CaIn2O4 (calcium indate) (space group Cmcm, #63); BEEF-vdW (remark: doubtful: it includes the strain energy of another functional's geometry); formation energy -2.0 eV per atom
Ra2TeH2 (space group I4/mmm, #139); DFT-PBEsol; bulk modulus 31 GPa
AsOF (space group Pna21, #33), neutral O monovacancy, 24-atom host supercell, chemical potentials taken from the elemental phases; r2SCAN+D3(BJ)-ATM (remark: doubtful: it includes the strain energy of another functional's geometry); formation energy 3.2 eV
In4Al3P4As3 (space group Cm, #8), S at the As position (site 2 of 3), 1 of 9 replaced; DFT-r2SCAN; computed widest gap near the Fermi level 1.255 eV; computed gap between filled and empty levels 0.000 eV
FeB-type titanium monoboride; DFT-r2SCAN; lattice constant a 6.104 Å; lattice constant b 3.047 Å; lattice constant c 4.556 Å [measured: a = 6.12, b = 3.06, c = 4.56 Å (diffraction, on the paper's own axes)]
Mn2AuN (space group R-3m, #166), (11-20) surface plane, thickness t = 7.2 Å; WC; density of states within about 0.2 eV of the Fermi level 0.614 states/eV per atom; spin polarisation near the Fermi level -19.99 %; largest spin moment on one atom 3.155 μB
MnNb2Ge (space group Ama2, #40); PET-OMat-S (machine-learned potential); bulk modulus 174 GPa
PtSe2 (space group R-3m), Rh substituting for Pt, 1 in 8; SOGGA11 (remark: doubtful: it includes the strain energy of another functional's geometry); substitution energy -0.3 eV
orthorhombic SiSe2 (space group Ibam), Ru substituting for Si, 1 in 12; r2SCAN+D3(BJ); net spin moment of the cell 2 μB; largest spin moment on one atom 1.148 μB
TiPt2Se3Te3 (space group P3m1, #156), Br at the Te position (site 3 of 3), 1 of 12 replaced; HSE06+D3(BJ); net spin moment of the cell 1.829 μB; largest spin moment on one atom 0.551 μB
TiPtAuCu (space group I-4m2, #119); DFT (LDA); density of states within about 0.4 eV of the Fermi level 0.824 states/eV per atom
Si15C (space group Cmm2), neutral C interstitial, 32-atom cell; DFT-PBEsol; computed gap between filled and empty levels 0.151 eV
GaAlNSb (space group Cc), (010) surface, 11.2 Å film; MS1; ionization potential 4.6 eV
Ta5Pt (space group Cmmm, #65); BEEF-vdW; density of states within about 0.2 eV of the Fermi level 0.801 states/eV per atom
Sc2ZnAl2 (space group P4/mbm, #127); DFT-PBEsol; volume 19 Å³ per atom
Sr3Sb2S4Te2 (space group R-3m); r2SCAN+D3(BJ); lattice constant a 4.214 Å; lattice constant c 61.25 Å